Within DFT-PBE, Co$_4$NbTi in F-43m (+3% biaxial strain in the (110) plane) is found to have a calculated bandgap energy of 0.00 eV.
Within SCAN, tungsten diphosphide in C2/m (-1.2% uniaxial strain along [001]) is found to have a calculated bandgap energy of 0.00 eV. When unstrained WP2 (Cmc21) is measured, the band gap is 0 eV (a metal, no gap).
CsCl-type TmCd in Pm-3m was studied in DFT (LDA), where its calculated bandgap energy equals 0.00 eV.
BaTiO3 in C2221 (+1% uniaxial strain along [001]) was studied in PBEsol0, where its calculated bandgap energy equals 4.40 eV. In experiments on unstrained BaTiO3 (perovskite, P4mm), the band gap is 3.3 eV (approximate).